Computed values

Compound; Symmetry; Case; Method; Atomic volume [Å³ per atom]; measured
Al2AsGa6P7; P3m1; under biaxial strain of +2.25% in the (0001) plane; GGA-PBEsol; 21.2; -
Na2Pt; P6_3/mmc; -; PET-OMat-S (machine-learned potential); 21.7; -
K5NaSe3; P-62m; -; SevenNet-0 (machine-learned potential); 36.9; -
B2Nb2O7S; Cm; under biaxial strain of -1% in the (010) plane; GGA-PBE; 10.3; -
GaN2Y; I4_1/amd; -; DFT-LDA; 12.0; -
LaO4Ta; I-4m2; -; GGA-PBEsol; 16.0; LaO4Ta (Cmc21): volume = 13.70 Å³/atom (diffraction)
Al2O6PbZr; Imm2; -; SevenNet-0 (machine-learned potential); 10.8; -
Ge2Si5Sn; P3m1; 2 GPa; PET-OMat-S (machine-learned potential); 22.2; -
AsGaInP; Cm; -; GGA-PBEsol; 23.9; -
CGe3Si3Zr; Pmm2; -; PET-OMAD-S (machine-learned potential); 19.4; -
MoN4TiZr2; I-4m2; under biaxial strain of +1% in the (001) plane; r2SCAN meta-GGA; 11.1; -
HfVCN; R3m; -; DFT-LDA; 10.0; -